{"compound": "LiC6", "space_group": "P6/mmm", "system": "neutral Li vacancy, 42-atom cell", "method": "r²SCAN", "remark": "doubtful", "average DOS within approximately ±0.4 eV of the Fermi level [states/eV per atom]": 0.156}
{"compound": "BaZn₂", "space_group": "Imma", "method": "PBE", "cell volume per atom [Å³ per atom]": 28.5}
{"compound": "Cd₃S₂Se", "space_group": "P3m1", "system": "gallium atom occupying a cadmium lattice site (site 5 of 6), substituted fraction x = 1/18", "method": "PBE", "remark": "doubtful", "average bond length at the dopant site (4 nearest neighbors) [angstrom]": 2.546}
{"compound": "(010)-oriented PtNiSi₂ surface", "space_group": "Pmc2₁", "system": "11.6 Å thick film", "method": "PBEsol", "γ_surf [J/m^2]": 2.32}
{"compound": "(010)-oriented orthorhombic PtSi surface", "space_group": "Pnma", "system": "5.4 Å thick film", "method": "r2SCAN+rVV10", "average DOS within approximately ±0.4 eV of the Fermi level [states/eV per atom]": 0.401}
{"compound": "orthorhombic AgInS₂", "method": "r²SCAN", "enthalpy of formation [eV atom⁻¹]": -0.59}
{"compound": "(11-20)-oriented LaLuO₃ surface", "space_group": "P3m1", "system": "5.6 Å thick film", "method": "PBE0@PBE", "calculated VBM–CBM gap [eV]": 4.87, "experimental value": "LaLuO3 (Pnma): optical gap 5.6 eV (at an unstated temperature, on a single crystal)"}
{"compound": "(010)-oriented MgZnO₂ surface", "space_group": "C2/m", "system": "4.5 Å thick film", "method": "rigid-ion Morse (force field)", "γ_surf [J/m^2]": 2.02}
{"compound": "Cr₂F₃Cl₃", "space_group": "R3", "system": "two-dimensional crystal, 2-layer slab", "method": "rev-vdW-DF2", "mean nearest-neighbour (NN) spacing [angstrom]": 2.101, "geometric thickness (center to center of the outermost atoms) [angstrom]": 7.564, "average interlayer spacing [angstrom]": 5.208}
{"compound": "α-CsSnI₃", "method": "rSCAN", "cell volume per atom [Å³ per atom]": 48.9, "experimental value": "CsSnI3 (Pnma): volume 43.59 Å³/atom (300 K, diffraction)"}
{"compound": "HfZrS₄", "space_group": "P2/m", "system": "two-dimensional crystal, 3-layer slab", "method": "r2SCAN+D3(BJ)-ATM", "cleavage energy [J/m^2]": 0.27}
{"compound": "YIn2N3", "space_group": "Immm", "system": "(001) surface, 5.0 Å film", "method": "PBE", "vacuum work function [eV]": 4.89}
{"compound": "HfN", "space_group": "P6₃/mmc", "method": "rev-vdW-DF2", "remark": "doubtful", "Fermi velocity averaged over the Fermi surface [10⁵ m/s]": 4.992}
{"compound": "WCrSe₄", "space_group": "P-6m2", "system": "bromine atom occupying a selenium lattice site (next to 3 W), substituted fraction x = 1/16", "method": "HSE06", "remark": "doubtful: the moment doesn't fit the electron count, so bands are partly filled on this k-mesh", "calculated highest occupied to lowest unoccupied eigenvalue gap [eV]": 0.000, "net spin magnetisation per cell [μB]": 3.5, "max. atomic spin moment m_s [μB]": 2.833}
{"compound": "InS", "space_group": "P6₃/mmc", "method": "LDA", "electron effective mass [m_e]": 0.12, "experimental value": "InS (orthorhombic, Pnnm): electron mass 0.4 m_e"}
{"compound": "Al₄As₃N", "space_group": "Pm-3m", "method": "HSE06", "calculated VBM–CBM gap [eV]": 0.00}
{"compound": "Sc₃AlN₄", "space_group": "Pm-3m", "method": "MACE-MPA-0+D3(BJ) (machine-learned potential)", "ω_max(Γ) of the simulation cell [1/cm]": 533.2}
{"compound": "C", "space_group": "Fd-3m", "system": "(110) surface, 3.8 Å film, hydrogen-capped", "method": "PBEsol", "ionization potential [eV]": 3.88}
{"compound": "(001)-oriented MoCrSi₂ surface", "space_group": "P2₁", "system": "9.4 Å thick film", "method": "r²SCAN", "average DOS within approximately ±0.2 eV of the Fermi level [states/eV per atom]": 0.663}
{"compound": "MgI₂", "system": "two-dimensional crystal", "method": "HSE06@PBE", "calculated VBM–CBM gap [eV]": 4.61}
{"compound": "Rb₃TaO₈", "space_group": "I-42m", "system": "fluorine atom occupying an oxygen lattice site (site 1 of 2), substituted fraction x = 1/16", "method": "revTPSS", "remark": "doubtful: it includes the strain energy of another functional's geometry", "energy of substitution [eV]": -2.23}
{"compound": "Sb₂S₃", "space_group": "R-3m", "system": "two-dimensional crystal, 2-layer slab", "method": "HSE06@PBE", "electron affinity (EA) [eV]": 4.92}
{"compound": "Mg₃P₂", "space_group": "P-3m1", "system": "neutral phosphorus self-interstitial, simulation box of 30 atoms", "method": "HSE06", "calculated highest occupied to lowest unoccupied eigenvalue gap [eV]": 0.000, "max. atomic spin moment m_s [μB]": 0.138}
{"compound": "(11-20)-oriented PtSeTe surface", "space_group": "P3m1", "system": "7.8 Å thick film", "method": "r²SCAN", "vacuum work function [eV]": 5.12}
{"compound": "Ti₂TaNbMo₂Si₁₂", "space_group": "C2", "method": "PBE", "remark": "doubtful: it includes the strain energy of another functional's geometry", "energy of mixing ΔE_mix (reference states: TiNbMoSi₆ and TiTaMoSi₆, both in space group P2) [meV atom⁻¹]": -0.098}
{"compound": "(11-20)-oriented InAlN₂ surface", "space_group": "P3m1", "system": "6.7 Å thick film", "method": "PBE", "electron affinity (EA) [eV]": 4.30}
{"compound": "α-Si3N4", "space_group": "P31c", "system": "S substituting for N (site 2 of 4), 1 in 16", "method": "mBJ", "net spin magnetisation per cell [μB]": 1, "max. atomic spin moment m_s [μB]": 0.043}
{"compound": "Ge₅SiN₈", "space_group": "I-4", "system": "neutral vacancy on the germanium sublattice (site 1 of 2), vs. pure elements, 28 atoms/cell", "method": "PBE", "remark": "doubtful: it includes the strain energy of another functional's geometry", "energy of formation [eV]": 7.06}
{"compound": "In₃GaTe₂Se₂", "space_group": "P3m1", "system": "neutral vacancy on the selenium sublattice (next to 3 In), vs. pure elements, 32 atoms/cell", "method": "LDA", "remark": "doubtful: it includes the strain energy of another functional's geometry", "energy of formation [eV]": 2.68}
{"compound": "(11-20)-oriented AlCu surface", "space_group": "R-3m", "system": "9.7 Å thick film", "method": "EAM (force field)", "γ_surf [J/m^2]": 1.43}
{"compound": "(010)-oriented SiO₂ surface", "space_group": "Cc", "system": "8.8 Å thick film", "method": "HSE06@PBE", "ionization potential [eV]": 7.98, "experimental value": "SiO2 (amorphous): ionisation energy 9.4 eV"}
{"compound": "GeSi5", "space_group": "P2/m", "system": "As substituting for Ge, 1 in 4", "method": "PBEsol", "energy of substitution [eV]": 0.36}